First-principles data

Au4In3Sb3 (space group P3m1, #156) was studied in SevenNet-l3i5 (machine-learned potential), where its V/N equals 24.9 A^3/atom.
Within HSE06 hybrid DFT, ScB3N4 (space group P-43m, #215) (P-42m-ordered) is found to have a V/N of 7.7 A^3/atom.
Ga3Al2P4As (space group R3m, #160) was studied in r2SCAN meta-GGA, where its V/N equals 20.8 A^3/atom.
Within r2SCAN meta-GGA, Rb2Sb2TeSe3 (space group P1, #1) is found to have a V/N of 39.0 A^3/atom.
Within HSE06+D3, fcc argon (biaxially strained by +0.8% in the (111) plane) is found to have a V/N of 43.1 A^3/atom.
Within HSE06 hybrid DFT, half-Heusler TiPtGe (space group F-43m, #216) (under uniaxial strain of +0.75% in the [110] direction) is found to have a V/N of 17.4 A^3/atom.
Sc4Ni6SiGe (space group P-3m1, #164) (under uniaxial strain of -1.6% in the [11-20] direction) was studied in r2SCAN meta-GGA, where its V/N equals 13.8 A^3/atom.
TaNb5C3S6 (space group Cm, #8) was studied in r2SCAN+D3(BJ), where its V/N equals 15.8 A^3/atom.
Within HSE06+D3(BJ), C32H34N2O2S2 (space group P-1, #2) (under 1.5 GPa) (remark: doubtful: the cell isn't fully relaxed) is found to have a V/N of 8.2 A^3/atom. Experiment gives C32H34N2O2S2 (P-1) at ambient pressure a volume of 9.44 Å³/atom (173 K, diffraction).
Within DFT (PBEsol), Zr3Ru3GeSi2 (space group P-62m, #189) is found to have a V/N of 15.8 A^3/atom.
C2H8ClNOGe (space group P-1) (at 4.5 GPa) was studied in MACE-MPA-0+D3(BJ) (machine-learned potential), where its V/N equals 9.7 A^3/atom.
C2H3As (space group Cmc21, #36) was studied in rVV10, where its V/N equals 13.6 A^3/atom.